crystal & symmetry & case & functional & remark & result & observed \\
\hline
PtTe & R-3m & Nb substituting for Pt, 1 in 14 & PET-OMAD-S (machine-learned potential) & doubtful: it includes the strain energy of another functional's geometry & substitution energy 0.13 eV & - \\
SnRh4Sc5 & P4/mmm & - & PET-OMAD-S (machine-learned potential) & - & softest optical mode frequency at q = 0 (negative if unstable) 46.33 cm-1 & - \\
Co6HfGe4Si2 & P312 & Ga_Ge center (site 1 of 3), 1 out of 12 & DFT-HSE06 & doubtful: it includes the strain energy of another functional's geometry & substitution energy 0.36 eV & - \\
Ce2Ni2Sn & Immm & (010) surface, 11.5 Å film & PBEsol+SOC & - & surface energy σ 1.27 J m⁻² & - \\
ZrCuSiAs-type ZnLaAsO & - & Cd_Zn center, 1 out of 8 & DFT-HSE06 & - & calculated largest energy gap near the Fermi level 1.435 eV; calculated HOMO-LUMO gap 1.435 eV & undoped ZnLaAsO (tetragonal ZrCuSiAs-type, P4/nmm): band gap = 1.5 eV (quoted from earlier work) \\
GaAl2N3 & I-4m2 & (100) surface, 6.3 Å film & DFT-HSE06 & - & IP 6.43 eV & - \\
MoTaN & P4/nmm & Ni_Mo center, 1 out of 8 & DFT-r2SCAN & doubtful & avg. dopant–NN distance 2.077 Å & - \\
ZnHg2Se3 & P3m1 & P_Se center (next to 4 Hg), 1 out of 12 & DFT (LDA) & doubtful: it includes the strain energy of another functional's geometry & substitution energy 1.00 eV & - \\
Rh2SrSiAs & I4mm & (100) slab, 4.1 Å slab & DFT-PBEsol & - & surface energy σ 1.40 J m⁻² & - \\
Ga2NiRh3 & P4/mmm & Pb_Ga center, 1 out of 8 & DFT (LDA) & - & average DOS within approximately ±0.4 eV of the Fermi level 0.944 states/eV per atom; spin polarisation near the Fermi level -22.28 %; net spin magnetic moment per cell 3.714 μ_B; maximum local spin moment 0.599 μ_B & - \\
MoHfN2 & P-6m2 & neutral Mo_Hf center, 32-site supercell & DFT-r2SCAN & - & average DOS within approximately ±0.4 eV of the Fermi level 0.459 states/eV per atom & - \\
Ga5RhZr3 & P-62m & (10-10) slab, 17.2 Å slab & HISS & - & work function 3.63 eV & - \\